Tm3Cu4Ge4 [No. 71] by DFT (r2SCAN) => atomic volume 16.9 Å³/atom; vs experimental value: volume = 17.05 Å³/atom (diffraction)
Pd2Cu5 [No. 191] by DFT (PBE) => atomic volume 13.1 Å³/atom
pyrite-type PdAs2 by DFT (r2SCAN) => atomic volume 18.3 Å³/atom; vs experimental value: volume = 17.81 Å³/atom (diffraction)
Ba4Zn2SiSb3 [No. 8] by DFT (r2SCAN) => atomic volume 35.0 Å³/atom
ZrPtGe [No. 62] by DFT (r2SCAN) => atomic volume 17.1 Å³/atom; vs experimental value: volume = 16.91 Å³/atom (295 K, diffraction)
NdMg2Ni [No. 63] by DFT (r2SCAN) => atomic volume 22.7 Å³/atom
LuBiO2Cl2 [No. 11] by r²SCAN+D4 => atomic volume 18.2 Å³/atom
DyNi2Sb2 [P4/nmm] by DFT (r2SCAN) => atomic volume 19.1 Å³/atom